Task: estimate the DFT-PBEsol result for Pb4ZnS5 (R-3m) (at the lattice parameters of Pb4CdS5) (remark: doubtful: the gap is so narrow that the bands may be inverted).
Answer: hole conductivity effective mass (directional harmonic mean) 0.141 m_e

Task: estimate the DFT-r2SCAN result for Ti5Ge2Si3 (P2/m) (under 1.5 GPa).
Answer: longest Ge–X distance (X = first-shell neighbor) 2.851 Å and change in cell volume -1.073 %

Task: estimate the MACE-MPA-0 (machine-learned potential) result for PdRu8 (I4/mmm).
Answer: atomic volume 14.2 Å3/atom

Task: estimate the DFT-HSE06 result for LaYP2 (R-3m).
Answer: calculated E_g 0.00 eV

Task: estimate the DFT-HSE06 result for La3Au3Bi2AsH3 (R3).
Answer: calculated direct band gap 0.992 eV and hole conductivity effective mass (directional harmonic mean) 0.198 m_e

Task: estimate the WC result for U3O8 (Cmmm).
Answer: magnetic moment 0.18 Bohr magnetons per atom

Task: estimate the DFT-PBEsol result for nickeline (nickel arsenide) (P6_3/mmc) (-1.5% (10-10) biaxial strain).
Answer: atomic volume 13.7 Å3/atom
Experiment gives unstrained NiAs (P63/mmc) a volume of 14.07 Å³/atom (diffraction).

Q: What does DFT-r2SCAN give for BaZn7O8 (P3m1)?
A: The atomic volume is 13.1 Å3/atom.

Task: estimate the DFT-r2SCAN result for disodium chromate (R-3) (-0.5% (0001) biaxial strain).
Answer: calculated E_g 3.25 eV

Task: estimate the DFT-HSE06 result for Nb2Mn (I4/mmm).
Answer: bulk modulus B 213 GPa

Task: estimate the DFT-PBEsol result for LiSr2AgO4 (P4/mmm).
Answer: lowest zone-center optical phonon frequency (negative if imaginary) 98.93 1/cm

Task: estimate the PBEsol+SOC result for Pt4PdNi5 (P4/mmm).
Answer: magnetic moment 0.46 Bohr magnetons per atom

Task: estimate the DFT (LDA) result for Pb2Zn2SSe3 (Cm) (remark: doubtful: it includes the strain energy of another functional's geometry).
Answer: formation energy -0.50 eV atom⁻¹

Q: What does DFT-r2SCAN give for Al4InGaN2 (P-6m2)?
A: The formation energy is -0.38 eV atom⁻¹.

Task: estimate the r²SCAN+D3(BJ) result for phosphorus pentabromide (P4/nmm).
Answer: atomic volume 31.8 Å3/atom
Experiment gives PBr5 (Pbcm) a volume of 32.83 Å³/atom (diffraction).

Task: estimate the DFT-r2SCAN result for Mg2MoO5 (Cmcm) (at 5 GPa).
Answer: lattice parameter along the a axis 3.811 Å, unit cell dimension b 9.780 Å, cell length c 9.778 Å, volumetric mass density 4.093 g/cm^3, average nearest-neighbor distance 1.911 Å and distance from magnesium to the closest atom in its first coordination shell 1.973 Å